First-principles data

chalcopyrite CuGaSe2 (I-42d), biaxial ε∥ = -0.8%, (110) plane
functional: HSE06
cell parameter a: 5.644 angstrom
unit-cell parameter c: 11.02 angstrom
mass per unit volume: 5.509 g/cc
average distance from each atom to its closest neighbor: 2.420 angstrom
d_min(Ga–first shell): 2.418 angstrom
maximum first-shell bond length around gallium: 2.424 angstrom
observed: unstrained CuGaSe2 (chalcopyrite, I-42d): a = 5.61, c = 11 Å (298 K), density 5.56 g/cm³

Mg4Zn3O7 (R-3m)
functional: MACE-MPA-0+D3(BJ) (machine-learned potential)
VRH shear modulus G: 89.31 GPa
Young's modulus E in the Hill approximation: 227.9 GPa
second-order elastic constant C11: 306.6 GPa
second-order elastic constant C12: 105.3 GPa
second-order elastic constant C13: 95.46 GPa
second-order elastic constant C33: 319.2 GPa

B2 AgSc (Pm-3m), biaxial ε∥ = +1%, (001) plane
functional: r2SCAN
volume per atom: 20.1 Å^3/atom
observed: unstrained AgSc (Pm-3m): volume 19.86 Å³/atom (diffraction)

C10H4O2Se4 (P-1)
functional: LDA
remark: doubtful: it includes the strain energy of another functional's geometry
E_f: -0.03 eV/atom

Hg2Cd3SSe4 (R3m)
functional: Stillinger-Weber (force field)
remark: without LO-TO splitting
maximum zone-center phonon frequency (no LO-TO splitting): 340 cm⁻¹

Ba2Cu2HfS5 (C2/m)
functional: PBEsol
E_f: -1.51 eV/atom

Ni7Sn (Fm-3m)
functional: SOGGA
N(E) within ~0.2 eV of EF: 1.408 states/eV per atom
spin polarization near the Fermi level: -61.41 %
largest local magnetic moment (spin contribution): 0.585 μB

Sr2PbO4-type Cd2SnO4
functional: optPBE-vdW
E_f: -1.50 eV/atom

MnPd4 (P-1), under uniaxial strain of +0.5% in the [010] direction
functional: PBEsol+DMFT
largest persistent d-electron local moment in the paramagnet: 4.146 μB
largest instantaneous d-shell magnetic moment: 4.217 μB

Ba2RuN2 (I4/mmm)
functional: PET-OMat-S (machine-learned potential)
B0: 53 GPa

TaP (I41md)
functional: r2SCAN
cell parameter a: 3.323 angstrom
unit-cell parameter c: 11.42 angstrom
mass per unit volume: 11.16 g/cc
average distance from each atom to its closest neighbor: 2.527 angstrom
shortest distance between tantalum and a neighbouring atom: 2.527 angstrom
observed: a = 3.32, c = 11.34 Å (body-centred tetragonal, non-centrosymmetric, single crystal, 300 K, x-ray diffraction), density 11.1 g/cm³ (given as specific gravity)

Sc4BiSe3 (Cmmm)
functional: HSE06
remark: doubtful: it includes the strain energy of another functional's geometry
energy relative to the I4/mmm ordering: -25.66 meV per atom

NpS (Fm-3m)
functional: PBEsol
remark: doubtful: the average over energy may be far from the value at the Fermi level itself, and can even change the other way
N(E) within ~0.2 eV of EF: 2.952 states/eV per atom

InSnO3 (P-31m), -2.4% biaxial (0001) strain at constant perpendicular cell length
functional: HSE06
calculated minimum vertical band gap: 2.925 eV
median energy of optical transitions: 8.322 eV

Sr3MgFe2O9 (P3m1)
functional: HSE06
volume per atom: 11.3 Å^3/atom

Mg2CuAs2O8 (P-1)
functional: PBEsol
cell parameter a: 5.084 angstrom
b lattice parameter: 5.342 angstrom
unit-cell parameter c: 6.656 angstrom
mass per unit volume: 4.135 g/cc
average distance from each atom to its closest neighbor: 1.766 angstrom